First-principles data

Q: What does DFT-r2SCAN give for Fe12Ir2AlSn (space group P2/m)?
A: The density of states within about 0.4 eV of the Fermi level is 0.517 states/eV per atom, the spin polarisation near the Fermi level is -30.89 %, the largest spin moment on one atom is 3.050 μB and the energy of mixing from Fe6IrAl and Fe6IrSn in the R-3m structure is 2.667 meV/atom.

Task: estimate the SG4 result for S substituting for Te (S_Te) in rhombohedral PtTe (platinum telluride) (space group #166) (1 in every 14 substituted).
Answer: density of states within about 0.4 eV of the Fermi level 0.453 states/eV per atom

Q: What does HSEsol give for a neutral vacancy on the Al sublattice (V_Al) in tetragonal intermetallic Pd3Al (space group #127) (cell size N_atoms = 32)?
A: The density of states within about 0.4 eV of the Fermi level is 0.433 states/eV per atom.

Q: What does vdW-DF2 give for I substituting for S (I_S) in 1T-TaS2 (doped with 12.5% iodine)?
A: The density of states within about 0.4 eV of the Fermi level is 0.558 states/eV per atom.

Q: What does rev-vdW-DF2 give for a neutral native Al interstitial (Al_i) in tetragonal La2Rh4AlGe3 (lanthanum rhodium aluminum germanide) (space group #115) (cell size N_atoms = 30)?
A: The density of states within about 0.4 eV of the Fermi level is 0.532 states/eV per atom.

Q: What does DFT-r2SCAN give for a neutral vacancy on the Sr sublattice (V_Sr) (18-fold site) in monoclinic intermetallic Sr5Ga9 (space group #12) (cell size N_atoms = 42)?
A: The density of states within about 0.4 eV of the Fermi level is 0.362 states/eV per atom.

Task: estimate the DFT-HSE06 result for Sn substituting for In (Sn_In) (next to 2 In and 10 Sr) in monoclinic Sr7In3O2 (strontium indium oxide) (space group #10) (1 in every 6 substituted).
Answer: density of states within about 0.4 eV of the Fermi level 0.235 states/eV per atom

Q: What does DFT-PBEsol give for a neutral S antisite on the As site (S_As) (site 1 of 2) in monoclinic Sc6As3PS2 (space group #12) (cell size N_atoms = 36)?
A: The density of states within about 0.4 eV of the Fermi level is 0.322 states/eV per atom.

Q: What does DFT-r2SCAN give for Ca substituting for Mg (Ca_Mg) in tetragonal intermetallic SrMg2Rh2 (space group #139) (doped with 5.56% calcium)?
A: The density of states within about 0.4 eV of the Fermi level is 0.474 states/eV per atom.

Q: What does WC give for Hf substituting for La (Hf_La) in orthorhombic LaRu2AlO6 (lanthanum ruthenium aluminum oxide) (space group #31) (1 in every 4 substituted)?
A: The density of states within about 0.4 eV of the Fermi level is 0.580 states/eV per atom.

Q: What does optB86b-vdW give for a neutral vacancy on the Ag sublattice (V_Ag) (8-fold site) in tetragonal intermetallic SrAg4 (space group #139) (cell size N_atoms = 25)?
A: The density of states within about 0.4 eV of the Fermi level is 0.351 states/eV per atom.

Q: What does DFT-HSE06 give for trigonal intermetallic Ti2Ru3Ga (space group #164)?
A: The density of states within about 0.4 eV of the Fermi level is 0.408 states/eV per atom.

Q: What does AM05 give for Co2FeAl (space group Fm-3m)?
A: The density of states within about 0.4 eV of the Fermi level is 0.503 states/eV per atom, the spin polarisation near the Fermi level is -15.02 % and the largest spin moment on one atom is 2.687 μB.
In the lab, CoFe0.5Al0.5 (Pm-3m) shows an ordered moment of 2.68 μB (film, 10 nm, for Fe, 300 K, XMCD sum rules).

Q: What does DFT-HSE06 give for monoclinic SiC (space group #8)?
A: The density of states within about 0.4 eV of the Fermi level is 0.060 states/eV per atom.

Q: What does OFR2 give for tetragonal intermetallic CaNb23Au8 (space group #119)?
A: The density of states within about 0.4 eV of the Fermi level is 1.091 states/eV per atom.

Task: estimate the DFT-r2SCAN result for Ta2WMoP4 (space group P-6m2).
Answer: density of states within about 0.4 eV of the Fermi level 0.409 states/eV per atom